compound & symmetry & observed & theory & remark & calculated bandgap [eV] \\
\hline
triclinic Al$_{5}$CsMg$_{6}$Te$_{14}$ & P1, No. 1 & - & r2SCAN & - & 2.70 \\
rhombohedral Al$_{2}$GaLa$_{4}$O$_{12}$Sc & R$\bar{3}$, No. 148 & - & HSE06 & - & 5.91 \\
orthorhombic ordered ZnSn$_{0.5}$Si$_{0.5}$N$_{2}$ & Pmn2$_{1}$, No. 31 & - & DD-r2SCANH with spin-orbit coupling & - & 2.96 \\
monoclinic LaNbO$_{4}$ & P2/c, No. 13 & LaNbO4 (C2/c): optical gap 4.35 eV (from a fit that allows for excitons, at an unstated temperature, by diffuse reflectance, on a powder) & HSE06 & - & 4.94 \\
SbBrF2 & Pca21 & - & HSE06 & - & 4.93 \\
monoclinic AgCsTe & C2/m, No. 12 & - & HSE06 & - & 1.57 \\
Cd2GaC & P-31m & - & r2SCAN & - & 0.00 \\
cubic AlN$_{6}$P$_{3}$ & Ia$\bar{3}$, No. 206 & - & r2SCAN & - & 3.33 \\
Er2HfS5 & Pbam & - & HSE06 & 4f levels left out & 1.10 \\
monoclinic AlBeO$_{6}$ScTi & P2$_{1}$/c, No. 14 & - & HSE06 & - & 4.45 \\
triclinic GeNO$_{3}$P & P1, No. 1 & - & G0W0 with spin-orbit coupling & - & 6.97 \\
triclinic ordered AgIn$_{0.5}$Ga$_{0.5}$Te$_{1.5}$Se$_{0.5}$ & P1, No. 1 & - & HSE06 & - & 1.07 \\